First-principles data

| formula | space group | case | theory | computed E_gap [eV] | measured |
|---|---|---|---|---|---|
| CoNi3Pd2 | P3m1, #156 | using the CoNi3Cu2 cell parameters | DFT (PBEsol) | 0.00 | - |
| hexagonal perovskite BaNiO3 | - | - | DD-r²SCANH | 3.73 | - |
| Ti2Co2SiGe | Pmc21 | Pmc21 order with 67% unlike pairs | HSE06 hybrid DFT | 0.00 | - |
| Zn2Ge3O8 | C2/m | - | DD-RSH-CAM | 5.81 | - |
| Zr4N3 | Cmmm, #65 | +2.4% (001) biaxial strain | HSE06 hybrid DFT | 0.00 | - |
| ZnHg6Te7 | R3m, #160 | - | SOGGA11-X | 1.41 | - |
| SnSeO | P31, #144 | - | r2SCAN meta-GGA | 1.48 | - |
| CsRb2MnO4 | I-42m, #121 | - | SCAN0 | 5.02 | - |
| MgNi2 | Fd-3m, #227 | - | DFT (PBEsol) | 0.00 | - |
| C6H6IN | P21/m | - | HISS | 5.00 | - |
| MnVSe3 | P21/m, #11 | ε_biax = +2.25% in the (001) plane, all other strains zero | DFT-LDA | 0.00 | - |
| AgAuAl | Fmm2, #42 | - | TM | 0.00 | - |
| ScAg2O4 | I41/a, #88 | +1% (001) biaxial strain | r2SCAN meta-GGA | 0.00 | - |
| WIr4 | I4/m, #87 | - | r2SCAN meta-GGA | 0.00 | - |
| ZnNiO2 | Pmmm, #47 | - | TASK | 1.94 | - |
| ordered PbSe0.5S0.5 | P4/mmm, #123 | +1.5% shear, axes [001] and [110] | HSE06 hybrid DFT | 0.67 | unstrained PbSe0.5S0.5 (alloy, Fm-3m): band gap 0.33 eV (300 K) |
| TiNi2Si6 | P-3m1, #164 | -3% (0001) biaxial strain | DFT (PBEsol) | 0.00 | - |
| Pd2Si | P-62m, #189 | under uniaxial strain of +1.5% in the [11-20] direction, other dimensions fixed | HSE06 hybrid DFT | 0.00 | unstrained Pd2Si (P-62m): band gap 0 eV (a metal, no gap) |
| BaZrO3 | I4/mcm, #140 | - | DD-r²SCANH | 5.55 | BaZrO3 (cubic perovskite, Pm-3m): band gap 4.8 eV (powder, UV-visible spectroscopy) |
| K2AgAuS2 | P-6m2 | P-6m2 order with 0% unlike pairs | r2SCAN meta-GGA | 0.00 | - |
| HfPt2Se5Te | P3m1, #156 | - | r2SCAN meta-GGA | 0.00 | - |
| Ba2ZrS2Te2 | I4/mmm, #139 | - | HSE06 hybrid DFT | 0.61 | - |
| YNi3Si2 | P6/mmm, #191 | - | DFT-LDA | 0.00 | - |
| Sn3Si5C8 | P3m1 | at 1 GPa | DFT-LDA | 0.00 | - |